Computed values

Crystal; Space group; Case; experiment; Method; Remark; Result
calcium zirconium titanium oxide Ca2ZrTiO6; P4/mmm, no. 123; -; -; PBE+U; doubtful; reciprocal of the direction-averaged inverse hole effective mass 1.429 mₑ
Ba2AlSbO6; P4/mmm; -; -; DFT-PBE; doubtful; reciprocal of the direction-averaged inverse hole effective mass 1.413 mₑ
cubic LAO; Pm-3m, no. 221; -1% uniaxial strain along [110]; -; PBE+D4; doubtful; reciprocal of the direction-averaged inverse hole effective mass 0.861 mₑ
ordered Hf0.25Zr0.75O2; P-4m2, no. 115; -1.5% biaxial strain in the (001) plane; -; DFT-PBE; doubtful; reciprocal of the direction-averaged inverse hole effective mass 1.253 mₑ
copper cadmium titanium telluride Cu2CdTiTe4; I-42m, no. 121; -1% uniaxial strain along [110]; -; DFT-PBEsol; doubtful: the gap is so narrow that the bands may be inverted; reciprocal of the direction-averaged inverse hole effective mass 1.038 mₑ
gallium(III) phosphide (GaP); -; -; hole mass = 0.6 m_e (single value); GLLB-SC; -; reciprocal of the direction-averaged inverse hole effective mass 0.240 mₑ
ordered In0.4Sc0.6N; Immm, no. 71; -; -; DFT-PBE; -; reciprocal of the direction-averaged inverse hole effective mass 0.447 mₑ
tetragonal spinel lithium zinc niobate; -; -; -; DFT-PBEsol; -; reciprocal of the direction-averaged inverse hole effective mass 2.422 mₑ
strontium calcium zirconium oxide SrCaZr2O6; I-42m, no. 121; -; -; MS2; -; reciprocal of the direction-averaged inverse hole effective mass 1.085 mₑ
Na2HCl; R-3m, no. 166; -; -; DFT-PBEsol; -; reciprocal of the direction-averaged inverse hole effective mass 1.971 mₑ
Al5P3As2; R3m; -; -; DFT-r2SCAN; -; reciprocal of the direction-averaged inverse hole effective mass 0.378 mₑ
MnO; R-3m; -; ordered moment = 4.61 μB (for Mn, 2 K, neutron powder diffraction); DFT-PBE; -; "reciprocal of the direction-averaged inverse hole effective mass 0.745 mₑ; maximum local spin moment 4.628 μ_B"
barium zirconium tin oxide Ba2ZrSnO6; Fm-3m, no. 225; -; -; optB88-vdW; doubtful; reciprocal of the direction-averaged inverse hole effective mass 1.273 mₑ
W4Se7Te; Cm; +1.6% uniaxial strain along [010], other dimensions held; -; PBE+D3(BJ); -; "reciprocal of the direction-averaged inverse hole effective mass 0.865 mₑ; strain energy 2.919 meV atom⁻¹; uniaxial normal stress (compression negative) 2.874 GPa"
wurtzite indium(III) phosphide; P6_3mc, no. 186; -; "InP (F-43m): shear modulus = 33 GPa, Young's modulus = 89 GPa; InP (P63mc): hole mass = 0.25 m_e (nanostructure, in the basal plane, magneto-photoluminescence up to 29 T)"; LAK; -; "reciprocal of the direction-averaged inverse hole effective mass 0.243 mₑ; Voigt–Reuss–Hill shear modulus 28.91 GPa; E_VRH 75.72 GPa; elastic constant C11 104.4 GPa; elastic constant C12 53.63 GPa"
Sr4GeSeTe4; R3m, no. 160; -; -; rSCAN; -; reciprocal of the direction-averaged inverse hole effective mass 0.545 mₑ
Sc2GeSiO7; Cm, no. 8; on the lattice of In2GeSiO7; -; DFT-PBE; doubtful; reciprocal of the direction-averaged inverse hole effective mass 2.551 mₑ
cesium copper silver oxide Cs6CuAgO2; P-6m2, no. 187; -1% biaxial strain in the (0001) plane; -; DFT-PBEsol; doubtful; reciprocal of the direction-averaged inverse hole effective mass 1.183 mₑ
sodium niobium sulfide NaNbS3; R3c, no. 161; -; -; DFT-PBEsol; -; reciprocal of the direction-averaged inverse hole effective mass 0.811 mₑ
MoWO6; Amm2; -1.6% biaxial strain in the (001) plane; -; DFT-r2SCAN; doubtful; reciprocal of the direction-averaged inverse hole effective mass 1.509 mₑ
ScNaF4; R-3m; -; -; DFT-PBEsol; doubtful; reciprocal of the direction-averaged inverse hole effective mass 2.658 mₑ
scandium indium aluminum nitride Sc3In2AlN6; C2/m, no. 12; -2.4% biaxial strain in the (001) plane; -; DFT-PBEsol; doubtful; reciprocal of the direction-averaged inverse hole effective mass 0.735 mₑ
lanthanum scandium aluminum oxide La2ScAlO6; P4/mmm, no. 123; at 3 GPa; -; optB86b-vdW; -; reciprocal of the direction-averaged inverse hole effective mass 0.754 mₑ
lead aluminum bismuth oxide Pb2AlBiO6; Fm-3m, no. 225; at 12 GPa; -; revPBE; -; reciprocal of the direction-averaged inverse hole effective mass 0.555 mₑ
ZrTiN2O; Cm, no. 8; at 20 GPa; -; DFT-PBE; -; reciprocal of the direction-averaged inverse hole effective mass 0.847 mₑ
Zn6SeTe5; P3m1, no. 156; -; -; DFT-PBEsol; -; reciprocal of the direction-averaged inverse hole effective mass 0.193 mₑ
Y2Zr2O5Se2; I4/mmm, no. 139; at 4 GPa; -; DFT-r2SCAN; -; reciprocal of the direction-averaged inverse hole effective mass 0.537 mₑ
CdPbSSe; P3m1, no. 156; -; -; GLLB-SC; -; reciprocal of the direction-averaged inverse hole effective mass 1.005 mₑ
sodium bismuth hafnium oxide NaBiHf2O6; P4mm, no. 99; -; -; mBJ; doubtful; reciprocal of the direction-averaged inverse hole effective mass 2.215 mₑ
ordered AlAs0.75Sb0.25; Pmm2, no. 25; -; -; DFT-PBEsol; doubtful; reciprocal of the direction-averaged inverse hole effective mass 0.358 mₑ
CsCdF2I; Pmmm, no. 47; -; -; DFT-PBEsol; -; reciprocal of the direction-averaged inverse hole effective mass 0.704 mₑ
BiSbAs2O10; P-1, no. 2; -; -; WC; doubtful; reciprocal of the direction-averaged inverse hole effective mass 2.765 mₑ